compound, space group, experimental value, functional, remark, volume [Å3/atom]
cubic ordered CuI0.75Cl0.25, P-43m, -, SevenNet-0 (machine-learned potential), -, 25.8
monoclinic ZrBr2I2, C2/c, -, rev-vdW-DF2, -, 36.4
orthorhombic Al5Ni3Ru2, Cmmm, -, vdW-DF3-opt2, -, 12.5
cubic PtCo3Hf12, Fm-3, -, GGA-PBEsol, -, 18.2
tetragonal InPdTiZr, P4mm, -, r²SCAN+SOC, -, 18.6
tetragonal SnAg6Sb, P4/mmm, -, PET-OMAD-S (machine-learned potential), -, 18.3
monoclinic Nb2O5, C2/m, Nb2O5 (C2/c): volume 11.91 Å³/atom (diffraction), HSE, doubtful: a label or description may not fit the structure that was computed, 17.6
triclinic SnGa2Pt2Y2, P1, -, r²SCAN, -, 20.1
orthorhombic ZnHf4, Fmmm, -, r²SCAN, -, 20.7
Ca4GeTe3S2, P1, -, r²SCAN, -, 28.6
monoclinic MoMgO4, C2/c, "MoMgO4 (C2/m): volume 13.23 Å³/atom (293 K, diffraction)", PET-MAD-S 1.6+D3(BJ) (machine-learned potential), -, 11.6
monoclinic Sb2Se3, C2/m, Sb2Se3 (Pnma): volume 27.09 Å³/atom (diffraction), PET-OMat-S+D3(BJ) (machine-learned potential), -, 26.5